DFT results

La3Mn2Sb3O14 (R-3m), Sn substituting for Sb, 1 in 6 by LDA (remark: doubtful) -> calculated widest gap near the Fermi level 0.412 eV
TiPdAu2 (Pmmn), (001) surface, 9.9 Å film by r²SCAN -> mean distance to the nearest neighbour 2.726 Å, distance between the film's outermost nuclei 8.239 Å, shortest distance between two atoms 2.701 Å
Fr$_3$KBr$_4$ (francium potassium bromide) (No. 65) by r²SCAN -> electron effective mass 0.36 m_e
ThSiSe (No. 139), substitutional nickel on the silicon site (NiSi), 1/10 substitution by PET-OMat-S (machine-learned potential) -> substitution energy 0.62 eV
In$_2$Ga$_2$SSe$_3$ (No. 6) by HSE06+D3(BJ) -> calculated widest gap near the Fermi level 1.504 eV, calculated gap between filled and empty levels 1.504 eV
LaRhGe (lanthanum rhodium germanide) (No. 194), (11-20) surface, slab thickness = 6.4 Å by r²SCAN -> density of states within about 0.2 eV of the Fermi level 0.962 states/eV per atom
intermetallic FePd$_5$, (010) film, slab thickness of about 11 Å by r²SCAN -> magnetic moment 0.87 μB/atom
SnZnSeTe (No. 186) by r²SCAN -> calculated band gap 0.70 eV
intermetallic Y$_4$RuNi$_3$(110) surface (No. 123), slab thickness = 11.8 Å by HSE06 (remark: doubtful: it includes the strain energy of another functional's geometry) -> surface energy 1.35 J/m2
CsSrF3 (P4/mbm), neutral Cs-on-Sr antisite, 40-atom cell, from the pure elements by PBEsol -> formation energy 7.14 eV
Mn$_6$Co$_5$Ge (manganese cobalt germanide) (No. 65), (010) surface, slab thickness = 6.0 Å by PET-OMat-S (machine-learned potential) -> surface energy 2.36 J/m2
Cd$_4$S$_3$Te(11-20) surface (No. 160), slab thickness = 4.2 Å by HSE06 -> surface energy 0.24 J/m2
intermetallic CuAl$_4$(10-11) surface (No. 166), slab thickness = 4.9 Å by r²SCAN -> surface energy 0.99 J/m2
Ge2Si5C (Amm2), neutral O interstitial, 32-atom cell by r²SCAN -> largest shift of a host atom 0.415 Å
CaCu$_6$As$_2$ (calcium copper arsenide) (No. 123), neutral copper monovacancy (VCu) (14-fold site), 36-atom host supercell, chemical potentials taken from the elemental phases by HSE06 (remark: doubtful: it includes the strain energy of another functional's geometry) -> formation energy 1.20 eV
SrCu$_2$O$_3$ (strontium copper oxide) (No. 65) by r²SCAN -> lattice constant a 3.934 Å, lattice constant b 11.46 Å, lattice constant c 3.511 Å [observed: a = 3.93 Å (290 K, powder X-ray diffraction, on the paper's own axes)]
HfGe2Si3N8 (C2/m), neutral Ge-on-Si antisite (4-fold site), 56-atom cell, from the pure elements by optB88-vdW (remark: doubtful: it includes the strain energy of another functional's geometry) -> formation energy 2.14 eV
Sn$_2$Ge$_5$C (No. 6) by PBEsol -> volume 22.4 Å³/atom
V$_3$MoB$_4$ (vanadium molybdenum boride) (No. 6) by PBEsol -> longitudinal speed of sound in a polycrystal 9.651 km/s, transverse speed of sound in a polycrystal 5.973 km/s, elastic Debye temperature 935.1 K
intermetallic MnCo$_8$(001) surface (No. 139), slab thickness = 5.2 Å by PET-OMat-S (machine-learned potential) -> surface energy 2.55 J/m2
LaGaSe2 (Pmc21), neutral Ga-on-La antisite, 32-atom cell by PBEsol -> calculated widest gap near the Fermi level 0.416 eV, calculated gap between filled and empty levels 0.000 eV
LaRu$_2$AlO$_6$ (lanthanum ruthenium aluminum oxide) (No. 31), substitutional yttrium on the lanthanum site (YLa), 1/4 substitution by WC (remark: doubtful: it includes the strain energy of another functional's geometry) -> substitution energy -0.30 eV
CaCu$_2$P$_2$ (calcium copper phosphide) (No. 129), neutral calcium-on-copper antisite defect (CaCu) (5-fold site), 30-atom host supercell, chemical potentials taken from the elemental phases by PBEsol (remark: doubtful: the cell, or its vacuum, may be too small for this result) -> formation energy 1.06 eV
Pt3S2Se2Te2 (C2/m), neutral Se-on-Te antisite, 27-atom cell by r²SCAN+rVV10 -> density of states within about 0.4 eV of the Fermi level 0.208 states/eV per atom
CdSnAt$_4$ (No. 11) by r²SCAN+rVV10 -> volume 40.8 Å³/atom
LaPtSi$_2$ (lanthanum platinum silicide) (No. 15), substitutional nickel on the silicon site (NiSi) (3-fold site), 1/16 substitution by PET-OMat-S (machine-learned potential) -> substitution energy 0.73 eV
intermetallic Sr$_2$MgSn (No. 225) by PBEsol -> formation energy -0.44 eV/atom
CsAgAu$_2$Se$_2$ (cesium silver gold selenide) (No. 12), neutral gold monovacancy (VAu), 36-atom host supercell, chemical potentials taken from the elemental phases by r²SCAN -> formation energy 1.21 eV
Zr$_3$GeN$_2$ (No. 194), neutral nitrogen-on-germanium antisite defect (NGe), 36-atom supercell by r²SCAN -> density of states within about 0.4 eV of the Fermi level 0.378 states/eV per atom
ScAuZnIn (F-43m), (110) surface, 7.0 Å film by PET-OMat-S (machine-learned potential) -> surface energy 0.81 J/m2
Cu2GeS2Te2Zn (Fmm2, no. 42), neutral Zn-on-Te antisite defect (ZnTe), 32-atom supercell by r²SCAN -> mean outward shift of the defect site's first shell of neighbours -0.014 Å, largest shift of a host atom 0.308 Å
Hf3Ru3Ge2Si (P-62m) by MACE-MPA-0 (machine-learned potential) -> bulk modulus 216 GPa